Simulation summary

* WMo$_2$N$_3$ in P$\bar{3}$m1, No. 164: r2SCAN near-Fermi-level density of states (DOS, window half-width ≈ 0.4 eV) 0.455 states/eV per atom, ΔE vs. P$\bar{6}$m2 order -2.404 meV atom⁻¹
* MnSnNP in P3m1, No. 156, under uniaxial strain of +0.5% in the [1$\bar{1}$00] direction: PBE magnetic moment per atom 0.55 μ_B/atom
* K$_2$HN in R3m, No. 160: HSE06@PBE calculated E$_g$ (direct) 2.006 eV
* PdPtSbP in P3m1, No. 156: PBE near-Fermi-level density of states (DOS, window half-width ≈ 0.2 eV) 0.492 states/eV per atom, average v$_F$ 5.893 10⁵ m/s
* tetragonal CaMnO$_3$: PBEsol volume per atom 10.1 Å3/atom
* MgPb in Pmma, No. 51, +3% biaxial strain parallel to (001): PBE (remark: doubtful) average v$_F$ 10.60 10⁵ m/s, E$_{strained}$ − E$_{unstrained}$ 7.429 meV atom⁻¹
* diopside (CaMgSi$_2$O$_6$), -1% biaxial strain parallel to (001): r2SCAN m$_e$* 0.45 mₑ
* Y2CuO4 in I4/mmm, at 2 GPa: PBEsol calculated band gap 0.00 eV
* Cd$_2$ZnSTe$_2$ in P3m1, No. 156: PBE elastic constant C$_{44}$ 13.46 GPa, Hill-averaged Poisson ratio 0.373, polycrystalline longitudinal elastic wave velocity v$_l$ 3.240 km/s, polycrystalline transverse sound velocity 1.460 km/s, elastic Debye temperature θ$_D$ 156.6 K
* ScGaN2 in P4/mmm: PBEsol elastic constant C$_{44}$ 155.6 GPa
* HfZr3N4 in P-3m1, P-3m1 order with 12% unlike pairs: WC (remark: doubtful: it includes the strain energy of another functional's geometry) ΔE vs. P$\bar{6}$m2 order 0.667 meV atom⁻¹
* HfTa$_2$Si$_6$ in C222, No. 21, +2.4% biaxial strain parallel to (010): PBE maximum first-shell Si–neighbour separation r$_{max}$ 3.421 Å, strain perpendicular to the (010) plane -0.781 %
* ordered W$_{0.5}$Mo$_{0.5}$O$_3$, sheet, +0.5% uniaxial strain along the shortest lattice vector: rev-vdW-DF2 (remark: doubtful) conduction band minimum below the vacuum level 7.27 eV
* alpha-LiGaO$_2$, under uniaxial strain of +2.4% in the [11$\bar{2}$0] direction: PBEsol+D3(BJ) volume per atom 9.0 Å3/atom; vs experiment: unstrained LiGaO2 (Pna21): volume = 10.75 Å³/atom (diffraction)
* ordered Mg$_{0.5}$Cd$_{0.5}$F$_2$ in Cmmm, No. 65, -1.5% biaxial strain parallel to (010): PBEsol calculated E$_g$ (direct) 4.368 eV
* Zn$_6$SeS$_2$Te$_3$ in P31m, No. 157, +0.8% biaxial strain parallel to (0001): PET-OMat-S (machine-learned potential) (remark: without LO-TO splitting) ω$_{max}$(Γ) 276 cm^-1
* WCoAl$_{10}$ in R$\bar{3}$, No. 148: PET-OMat-S (machine-learned potential) elastic constant C$_{44}$ 58.10 GPa
* ordered In0.125Ga0.125Al0.75N in Pm, -1.2% uniaxial strain along [010]: PBEsol maximum first-shell N–neighbour separation r$_{max}$ 2.134 Å, average transverse strain 0.298 %
* MgZnO2 in P-6m2: PBE0@PBE calculated band gap 3.76 eV; vs experiment: Mg0.5Zn0.5O (alloy): band gap = 4.5 eV (film)
* Hf2Zr3O10 in R-3m: PBE volume per atom 11.1 Å3/atom
* HfSiO$_4$ in P2, No. 3: PBE m$_e$* 0.59 mₑ
* SrCaHfZrO$_6$ in F$\bar{4}$3m, No. 216, at 6 GPa: r2SCAN (remark: doubtful) harmonic mean of the directional hole effective masses 1.240 mₑ
* AgAl$_3$ in P$\bar{6}$m2, No. 187: PBEsol softest optical mode frequency at q = 0 (negative if unstable) 85.32 cm^-1
* cubic Co$_3$O$_4$: WC largest local magnetic moment (spin contribution) 2.060 Bohr magnetons; vs experiment: ordered moment = 3.02 μB (normal spinel, for Co)